DFT results

Crystal, Symmetry, Functional, Remark, Result, measured
marcasite-type OsSb2, -, rVV10, -, V/N 22.9 Å^3/atom, volume = 21.26 Å³/atom (diffraction)
BiSbSe2Te, "R3m, rhombohedral", HSE06+D3, -, lattice parameter a 4.112 angstrom; lattice constant c 28.516 angstrom, "a = 4.16, c = 29.41 Å (powder XRD of crushed crystals)"
hexagonal close-packed Lu, -, r2SCAN+rVV10, -, second-order elastic constant C33 103 GPa; second-order elastic constant C44 37.2 GPa; second-order elastic constant C66 33.7 GPa, "C33 = 80.86 GPa (hcp, single crystal, 300 K), C44 = 26.8 GPa (295 K, measured values compiled by Hearmon), C66 = 28.5 GPa (hcp, single crystal, 147.4 K)"
Ba2Cu3NaS5, "C2/m, monoclinic", HSE06+D3, -, V/N 20.2 Å^3/atom, "volume = 21.35 Å³/atom (293 K, diffraction)"
L21 AlCo2Ti, -, r2SCAN+rVV10, -, V/N 12.2 Å^3/atom, -
tetragonal P2Zn3, -, PBE, -, V/N 18.9 Å^3/atom, volume = 18.59 Å³/atom (diffraction)
AgBr6Cs2Tl, "Fm-3m, cubic", r2SCAN0, -, heat of formation -1.27 eV atom⁻¹, -
Cu3N, Pm-3m, PBE0, -, theoretical E_gap 1.58 eV, "optical gap = 1.92 eV (anti-ReO3, UV-vis absorption)"
BaO8SeV2, "Pnma, orthorhombic", r2SCAN, -, lattice parameter a 14.064 angstrom; lattice constant c 9.021 angstrom, "a = 13.929, b = 5.379, c = 8.985 Å (296 K, diffraction, on the paper's own axes)"
monoclinic NiO4W, -, B3LYP, without LO-TO splitting, ω_max(Γ) 889 cm-1, "highest zone-centre phonon = 891 cm⁻¹ (wolframite, monoclinic, powder, Raman)"
spinel CdCr2Se4, -, r2SCANh, -, theoretical E_gap 1.36 eV, "optical gap = 1.35 eV (spinel, 190 K, optical absorption edge)"
pseudobrookite-type MgO5Ti2, -, r2SCAN+rVV10, -, aggregate shear modulus 79.4 GPa; isotropic Young's modulus 208 GPa; Poisson coefficient ν in the isotropic approximation 0.309; second-order elastic constant C11 337 GPa; second-order elastic constant C12 162 GPa; second-order elastic constant C13 114 GPa, Young's modulus = 241 GPa (polycrystal)
D022 Ni3V, "I4/mmm, tetragonal", BLYP, -, spin moment at the V site 0.00 μB; spin moment at the Ni site 0.00 μB, -
covellite CuS, P63/mmc, PBE, -, net magnetic moment μ 0.00 μB per atom, -
HNa, "Fm-3m, cubic", "PET-MAD (a learned potential that was trained on r2SCAN), at its own relaxed structure and not DFT's", -, V/N 13.7 Å^3/atom, volume = 14.53 Å³/atom (diffraction)
inyoite (CaB3O3(OH)5·4H2O), -, revPBE+D3, -, bulk modulus K 30 GPa, -